Computed values

Y₃AlIn₂N₆ (space group P31m); DFT-PBEsol; V/N: 15.6 Å3/atom
SrSn₂As₂ (space group R3̄m); revPBE+D3(BJ); V/N: 26.8 Å3/atom [measured: volume = 27.27 Å³/atom (diffraction)]
ordered CuIn₀.₅Al₀.₅O₂ (space group P2/m); DFT-PBE; V/N: 12.3 Å3/atom
ordered GaTe₀.₅Se₀.₅ (space group P4/mmm); DFT (LDA); V/N: 21.9 Å3/atom